Calculated properties

r²SCAN gives V$_2$GaSi (No. 194) (on the lattice of Ta2GaSi) a theoretical E$_{gap}$ of 0.0 eV.
evGW@r²SCAN predicts that Sr$_3$Sb$_2$O$_8$ (No. 166) (+1% biaxial strain in the (0001) plane) has a theoretical E$_{gap}$ of 5.7 eV.
In experiments on CdZnSe2 (alloy, F-43m), the band gap is 2.1 eV (experimental value quoted from Adachi's 2009 compilation). HSE06@PBE predicts that CdZnSe$_2$ (No. 156) has a theoretical E$_{gap}$ of 1.5 eV.
HSE06 gives Fe$_3$AlInSi$_3$ (No. 2) (+2% biaxial strain in the (001) plane) a theoretical E$_{gap}$ of 1.0 eV.
HSE06 gives CaNi$_2$Al (No. 123) a theoretical E$_{gap}$ of 0.0 eV.
HSE06 predicts that PtZn$_7$Cd (No. 42) has a theoretical E$_{gap}$ of 0.0 eV.
HSE06 predicts that Ag$_2$SiS$_3$ (No. 14) (+1% biaxial strain in the (001) plane) has a theoretical E$_{gap}$ of 2.5 eV.
PBEsol predicts that AcRuCoO6 (P-31c) has a theoretical E$_{gap}$ of 0.0 eV.
In experiments on unstrained Sr2TiO4 (I4/mmm), the band gap is 3.5 eV (powder, UV-Vis against BaSO4). PBEsol predicts that Ruddlesden-Popper Sr$_2$TiO$_4$ (+1.5% uniaxial strain along [110]) has a theoretical E$_{gap}$ of 1.9 eV.
HSE06 gives NaAcPb2S4 (Fmmm) a theoretical E$_{gap}$ of 1.4 eV.
TASK gives RaAgSF (No. 129) (+3% uniaxial strain along [001], other dimensions held) a theoretical E$_{gap}$ of 2.4 eV.
PBEsol predicts that Ca$_2$Pt$_2$Hg (No. 71) (on the lattice of Ca2Pt2Zn) has a theoretical E$_{gap}$ of 0.0 eV.
PBE0 gives In$_4$AlP$_3$As$_2$ (No. 44) a theoretical E$_{gap}$ of 1.8 eV.
HSE06 gives LiCuZnHfS$_4$ (No. 16) a theoretical E$_{gap}$ of 2.5 eV.
HSE06 gives CuInSn (No. 12) (on the lattice of AuInSn) a theoretical E$_{gap}$ of 0.0 eV.
optB86b-vdW predicts that Ca$_2$Au$_2$Cd$_3$ (No. 12) has a theoretical E$_{gap}$ of 0.0 eV.
PBEsol predicts that Y2Re2CSi2 (C2/m) (at 6 GPa) has a theoretical E$_{gap}$ of 0.0 eV.
PBEsol+DMFT predicts that Mn2CoGe (F-43m) (at 16 GPa) has a theoretical E$_{gap}$ of 0.0 eV.
HSE06 gives Zr4Ta2SiC4 (C2/m) (at 8 GPa) a theoretical E$_{gap}$ of 0.0 eV.
In experiments on AlGaO3 (alloy, R-3c), the band gap is 6.45 eV (film, XPS energy-loss onset). DD-r²SCANH predicts that AlGaO$_3$ (No. 15) (-0.8% biaxial strain in the (001) plane) has a theoretical E$_{gap}$ of 6.4 eV.
HSE06 predicts that CaMgHg$_2$Zn$_3$S$_7$ (No. 8) (at 2 GPa) has a theoretical E$_{gap}$ of 2.5 eV.
GW (G0W0 from r²SCAN) predicts that FeBaSeO6 (C2, monoclinic) (spins up-down-up-down) has a theoretical E$_{gap}$ of 2.2 eV.
HSE06 gives RbScSSe (No. 160) a theoretical E$_{gap}$ of 2.5 eV.
LDA predicts that Sr$_6$In$_2$O (No. 225) (-0.5% uniaxial strain along [111]) has a theoretical E$_{gap}$ of 0.0 eV.